Computed values

Task: estimate the DFT-r2SCAN result for InPS3Se in #1.
Answer: a-axis lattice constant 5.784 angstrom, b-axis lattice constant 5.879 angstrom, unit cell dimension c 6.105 angstrom, mass density 3.417 g cm⁻³, average nearest-neighbor distance ⟨dNN⟩ 2.152 angstrom and smallest first-neighbour distance of sulfur 2.046 angstrom

Q: What does DFT-PBEsol give for V3P in Pm-3n?
A: The Voigt–Reuss–Hill shear modulus is 136.7 GPa, the polycrystalline Young's modulus (Hill) is 342.5 GPa, the single-crystal elastic constant C11 is 422.6 GPa, the single-crystal elastic constant C12 is 135.1 GPa, the single-crystal elastic constant C44 is 132.2 GPa and the Poisson's ratio (Voigt–Reuss–Hill average) is 0.253.

Q: What does vdW-DF-cx give for NaGeSb in #186 ((0001) biaxial strain, ε = +2%)?
A: The average volume per atom is 28.7 Å3/atom.

Q: What does DFT-HSE06 give for In2TeS in #31 (uniaxial strain ∥ [001]: -1%)?
A: The calculated minimum vertical band gap is 1.958 eV.

Q: What does DFT-PBEsol give for GaCa4Sb in #123?
A: The bulk modulus is 32 GPa.

Task: estimate the DFT-PBEsol result for AuMgBa2 in #123 (remark: without LO-TO splitting).
Answer: highest optical phonon frequency at Γ 145 cm^-1

Task: estimate the DFT-r2SCAN result for PdSrSb in #194 (remark: without LO-TO splitting).
Answer: highest optical phonon frequency at Γ 201 cm^-1

Task: estimate the SevenNet-0 (machine-learned potential) result for PdY2Te in #166.
Answer: Voigt–Reuss–Hill shear modulus 22.69 GPa, polycrystalline Young's modulus (Hill) 61.10 GPa, single-crystal elastic constant C11 90.30 GPa, single-crystal elastic constant C12 45.84 GPa, single-crystal elastic constant C13 56.63 GPa and single-crystal elastic constant C33 101.8 GPa

Task: estimate the TM result for Cs2TeCl4I2 in #139 (under an applied pressure of 1.5 GPa).
Answer: average volume per atom 32.8 Å3/atom

Q: What does r2SCAN+rVV10 give for D019 InNi3 (uniaxial strain ∥ [1-100]: -2.4%)?
A: The net spin moment is 0.21 μB/atom.

Task: estimate the DFT (LDA) result for GaIrCa2N in #123.
Answer: E_f -0.73 eV/atom

Task: estimate the DFT-r2SCAN result for CuLaO3 in #167 ((10-10) biaxial strain, ε = -1%) (remark: without LO-TO splitting).
Answer: highest optical phonon frequency at Γ 607 cm^-1

Q: What does DFT-r2SCAN give for CaMg2BN3 in #194 ((0001) biaxial strain, ε = -0.5%)?
A: The a-axis lattice constant is 3.822 angstrom, the unit cell dimension c is 15.72 angstrom, the mass density is 2.363 g cm⁻³, the average nearest-neighbor distance ⟨dNN⟩ is 1.759 angstrom, the smallest first-neighbour distance of magnesium is 2.024 angstrom and the maximum first-shell bond length around magnesium is 2.277 angstrom.

Task: estimate the PBEsol+U result for Cu2LuLaO2Te2 in #99.
Answer: Debye temperature from elastic constants 239.8 K

Task: estimate the HSE06+D3(BJ) result for As2OSeS in #1 (remark: without LO-TO splitting).
Answer: highest optical phonon frequency at Γ 757 cm^-1

Task: estimate the DFT-PBEsol result for LuScO3 in #187.
Answer: Debye temperature from elastic constants 433.5 K

Q: What does PET-OMAD-S (machine-learned potential) give for Ga3InP2Sb2 in #160?
A: The single-crystal elastic constant C44 is 23.90 GPa, the Poisson's ratio (Voigt–Reuss–Hill average) is 0.303, the HV (empirical estimate) is 3.869 GPa, the polycrystalline longitudinal elastic wave velocity vl is 4.195 km/s, the transverse wave speed cT in a polycrystalline solid is 2.231 km/s and the Debye temperature from elastic constants is 252.5 K.

Q: What does PET-OMat-S (machine-learned potential) give for Al3GaP2As2 in #25?
A: The average volume per atom is 22.2 Å3/atom.

Q: What does PBEsol+DMFT give for Ta2V3 in Fmmm?
A: The largest local d moment surviving at long times in the paramagnet is 0.329 Bohr magnetons, the maximum instantaneous local moment of a d shell is 1.917 Bohr magnetons and the QP mass enhancement is 1.251.

Task: estimate the DFT-PBEsol result for MgCaSe2 in #166.
Answer: bulk modulus 58 GPa

Task: estimate the EAM (force field) result for AlPt4Ti in #65 ((001) biaxial strain, ε = +3%) (remark: doubtful: it relaxed to a cell whose proportions differ from the given one's by over 8%).
Answer: average volume per atom 15.7 Å3/atom

Task: estimate the DFT-PBEsol result for VGe2 in #139 (remark: without LO-TO splitting).
Answer: highest optical phonon frequency at Γ 247 cm^-1

Q: What does DFT-PBEsol give for Sn2GeSiAs4 in I-42m (remark: doubtful: it relaxed to a cell whose proportions differ from the given one's by over 8%)?
A: The E_f is 0.15 eV/atom.

Task: estimate the DFT-r2SCAN result for Ir2TaB4 in #71.
Answer: E_f -0.40 eV/atom

Q: What does DFT-PBEsol give for scheelite-type CaMoO4 in I41/a (remark: without LO-TO splitting)?
A: The highest optical phonon frequency at Γ is 879 cm^-1.
In experiments on it, the highest zone-centre phonon is 877 cm⁻¹ (Raman spectroscopy).

Q: What does DFT-PBEsol give for InKO2 in #164 (remark: without LO-TO splitting)?
A: The highest optical phonon frequency at Γ is 469 cm^-1.

Task: estimate the DFT-PBEsol result for Au2CuAsTe4 in #121.
Answer: E_f 0.06 eV/atom

Task: estimate the BEEF-vdW result for AlNi2AgO4 in #121 ((110) biaxial strain, ε = +2.4%).
Answer: net spin moment 0.50 μB/atom

Q: What does DFT-PBEsol give for SnSr2O4 in #64 ((100) biaxial strain, ε = -1%) (remark: without LO-TO splitting)?
A: The highest optical phonon frequency at Γ is 742 cm^-1.

Q: What does DFT-PBEsol give for ScGa2AlN4 in Pmm2 (+2% uniaxial strain along [100])?
A: The E(ε) − E(0) is 3.390 meV atom⁻¹ and the uniaxial stress (+ tensile, − compressive) is 4.593 GPa.

Q: What does DFT (LDA) give for Al2Zn3MgBa4 in #8?
A: The E_f is -0.17 eV/atom.

Task: estimate the HISS result for Al2Pt2RuCoTi2 in #21.
Answer: net spin moment 0.26 μB/atom